cubic argentous oxide; MACE-MPA-0 (machine-learned potential) (remark: without LO-TO splitting); ω_max(Γ): 479 1/cm; vs observed: highest zone-centre phonon 540 cm⁻¹ (powder, 300 K, far-infrared absorption)
wurtzite aluminum antimonide (space group P6₃mc), (0001)-plane biaxial strain: +1.5%, cell clamped out of plane; DFT-PBEsol (remark: without LO-TO splitting); ω_max(Γ): 310 1/cm; vs observed: unstrained AlSb (F-43m): highest zone-centre phonon 319 cm⁻¹ (infrared reststrahlen reflectivity)
ZrSe2 (space group P-3m1); PBE+D3(BJ) (remark: without LO-TO splitting); ω_max(Γ): 249 1/cm
hexagonal Na3Sb (space group P63/mmc); WC (remark: without LO-TO splitting); ω_max(Γ): 205 1/cm
MgCoO₃ (space group Pm3̄m); DFT-PBEsol (remark: without LO-TO splitting); ω_max(Γ): 692 1/cm
TiNb (space group Cmmm); DFT-PBE (remark: without LO-TO splitting); ω_max(Γ): 172 1/cm
CaF2-type cobalt disilicide, (001) plane strained biaxially by -1.6%; DFT-r2SCAN (remark: without LO-TO splitting); ω_max(Γ): 360 1/cm
In2NAs (space group Pmn21), +3.6% biaxial strain in the (001) plane, other dimensions held; MACE-MPA-0 (machine-learned potential) (remark: without LO-TO splitting); ω_max(Γ): 434 1/cm
ordered In₀.₅Al₀.₅As₀.₅Sb₀.₅ (space group Pmm2), (100) plane strained biaxially by +1.5%; SevenNet-0+D3(BJ) (machine-learned potential) (remark: without LO-TO splitting); ω_max(Γ): 310 1/cm
Co2CdZnO4 (space group Cm); PET-OMat-S (machine-learned potential) (remark: not the ground state; without LO-TO splitting); ω_max(Γ): 510 1/cm
Ca₄In₂Mn₂O₁₁ (space group P4/mmm); PET-OMat-S (machine-learned potential) (remark: not the ground state; without LO-TO splitting); ω_max(Γ): 847 1/cm
GaAlNSb (space group Pmm2); DFT-PBEsol (remark: without LO-TO splitting); ω_max(Γ): 710 1/cm
MgCoSn2H6 (space group Amm2); MACE-MPA-0 (machine-learned potential) (remark: doubtful: it relaxed to a cell whose proportions differ from the given one's by over 8%; without LO-TO splitting); ω_max(Γ): 2690 1/cm
ordered AlP₀.₅As₀.₂₅Sb₀.₂₅ (space group P4̄2m), uniaxial ε_[110] = -3.6%, ε_⊥ = 0; MACE-MPA-0 (machine-learned potential) (remark: without LO-TO splitting); ω_max(Γ): 404 1/cm
cooperite (platinum monosulfide), (001) plane strained biaxially by -1%; optB88-vdW (remark: without LO-TO splitting); ω_max(Γ): 460 1/cm
LiIn (space group Pm-3m); PW91 (remark: without LO-TO splitting); ω_max(Γ): 287 1/cm
HfSnO₄ (space group P4̄m2); DFT-PBE (remark: without LO-TO splitting); ω_max(Γ): 658 1/cm
BaSnS₃ (space group P6₃/mmc); MACE-MPA-0 (machine-learned potential) (remark: without LO-TO splitting); ω_max(Γ): 321 1/cm
rhombohedral germanium monotelluride, (112̄0) plane strained biaxially by +0.8%; DFT-PBEsol (remark: without LO-TO splitting); ω_max(Γ): 127 1/cm; vs observed: unstrained GeTe (R3m): highest zone-centre phonon 123 cm⁻¹ (Raman)
Zn2SSe (space group P3m1); DFT (LDA) (remark: without LO-TO splitting); ω_max(Γ): 317 1/cm
ordered Sn₀.₇Si₀.₃ (space group Imm2); PET-OMAD-S (machine-learned potential) (remark: without LO-TO splitting); ω_max(Γ): 321 1/cm
ordered Mg₀.₂Zn₀.₈S (space group R3m), (0001) plane strained biaxially by +1.5%; DFT-r2SCAN (remark: without LO-TO splitting); ω_max(Γ): 391 1/cm
ordered KAgSe₀.₅Te₀.₅ (space group P4mm), +0.8% strain applied along the [001] axis; PET-OMat-S+D3(BJ) (machine-learned potential) (remark: without LO-TO splitting); ω_max(Γ): 148 1/cm
Ge3Si (space group C2/m); DFT-PBEsol (remark: without LO-TO splitting); ω_max(Γ): 451 1/cm